Simulation summary

According to PBE0@PBE, Ga2AlN3 (Cm) (+1.5% equibiaxial strain in (001), other strain components zero) has a theoretical energy band gap of 4.09 eV. In experiments on Ga2AlN3 (alloy, P63mc), the band gap is 4.09 eV (film, photoluminescence peak). According to rev-vdW-DF2, strontium peroxide (I4/mmm) (under 4 GPa pressure) has a theoretical energy band gap of 2.98 eV. At the WC level, SnAl2 (Immm) (under 4 GPa pressure) shows a theoretical energy band gap of 0.00 eV. According to SCAN, LiTlSnAs2 (P-4m2) has a theoretical energy band gap of 0.00 eV. According to DFT (r2SCAN), SrScB4C4 (P4/m) has a theoretical energy band gap of 0.00 eV. At the DFT (LDA) level, Zn2AsI (P3m1) shows a theoretical energy band gap of 0.15 eV. According to DFT-PBE, HfTi2C3 (C2/m) has a theoretical energy band gap of 0.00 eV. According to HSE06@PBE, SnZnO2 (P4mm) has a theoretical energy band gap of 2.23 eV. At the DFT-PBE level, Nb3WO8 (P2/m) (-1% biaxial strain in the (001) plane) shows a theoretical energy band gap of 0.00 eV. According to PBE+D3, Ga5AlN5P (P3m1) has a theoretical energy band gap of 0.00 eV. At the DFT (LDA) level, AgCl (P63mc) shows a theoretical energy band gap of 0.89 eV. Measurements on AgCl (Fm-3m) find a band gap of 3.25 eV (indirect). At the DFT (LDA) level, TiO2(B) (C2/m) shows a theoretical energy band gap of 2.69 eV. As measured, it has a band gap of 3.0 eV (TiO2 (B), n-type). According to HSE06@PBE, In2GaAl3N6 (Cm) (-2.25% biaxial strain in the (001) plane) has a theoretical energy band gap of 2.91 eV. According to DFT (r2SCAN), wurtzite aluminum antimonide (relaxed from Cmc2_1) has a theoretical energy band gap of 1.38 eV. When AlSb (sphalerite, F-43m) is measured, the band gap is 1.58 eV (300 K, indirect). At the HSE06@PBE level, Ge2ZrSiO6 (Pmm2) shows a theoretical energy band gap of 2.76 eV. At the DFT-PBEsol level, VTiCN (R3m) (uniaxially strained by +2% along [1-100]) shows a theoretical energy band gap of 0.00 eV.